First-principles data

La4WAs2Te (P2/m, #10)
functional: HSE06
remark: without LO-TO splitting
highest-frequency Γ mode without LO–TO splitting: 175 1/cm

BaLa2Ir (R-3m), -0.5% biaxial strain in the (0001) plane
functional: r2SCAN
remark: doubtful
Fermi velocity averaged over the Fermi surface: 3.111 10⁵ m/s

Ag2CuIn2 (C2/m, #12), (010) in-plane biaxial strain of +3%, no out-of-plane cell relaxation
functional: OFR2
N(E) within ~0.2 eV of EF: 0.320 states/eV per atom

SrIn2SnO6 (R-3, #148), biaxially strained by +1% in the (0001) plane
functional: SevenNet-l3i5 (machine-learned potential)
volume: 16.4 Å3/atom

CsRbK2Ca4As4 (I4mm)
functional: HSE06
crystallographic density Dx: 2.987 g cm⁻³
mean nearest-neighbor separation: 3.133 angstrom
a-axis lattice constant: 7.285 angstrom
c lattice constant: 15.85 angstrom
⟨dNN⟩ (As site, 4-fold coordination): 2.969 angstrom

Ti7Bi (I4/mmm, #139)
functional: r2SCAN
volume: 18.2 Å3/atom

Sn2SeTe, two-dimensional crystal, in-plane εxx = εyy = +1.2%
functional: HSE12
calculated min. direct gap: 1.112 eV

Ta2Co (I4/mcm, #140)
functional: EAM (force field)
GH: 49.20 GPa
Hill-averaged Young's modulus: 134.0 GPa
C11: 229.4 GPa
C12: 178.8 GPa
C13: 119.6 GPa
C33: 189.7 GPa

Pt3PdS8 (R-3m)
functional: rev-vdW-DF2
calculated min. direct gap: 0.466 eV

Rb2MgHgF6 (Fm-3m, #225)
functional: vdW-DF-cx
incompressibility: 60 GPa

Li10Zn4O9 (P4_2/nmc, #137), biaxially strained by +1% in the (001) plane
functional: r2SCAN
calculated energy gap: 2.90 eV

2H-ScCuO2 (P6_3/mmc, #194)
functional: GLLB-SC
conduction-band effective mass: 0.74 m₀

monoclinic zirconia, ε_[001] = -4.5%, uniaxial
functional: PBEsol
volume: 11.3 Å3/atom
experiment: unstrained ZrO2 (P21/c): volume = 11.70 Å³/atom (diffraction)

MgZnGe (P6_3/mmc, #194)
functional: PET-OMAD-S (machine-learned potential)
GH: 31.41 GPa
Hill-averaged Young's modulus: 79.65 GPa
C11: 141.7 GPa
C12: 73.80 GPa
C13: 14.25 GPa
C33: 76.70 GPa

Cr3Ge (Fm-3m), -1% biaxial strain in the (111) plane
functional: r2SCAN
magnetic moment: 0.50 μB/atom

Sr4PdCuZn2 (P-6m2, #187)
functional: rVV10
N(E) within ~0.2 eV of EF: 0.770 states/eV per atom
GH: 9.52 GPa
Hill-averaged Young's modulus: 25.17 GPa
C11: 48.20 GPa
C12: 25.80 GPa
C13: 13.04 GPa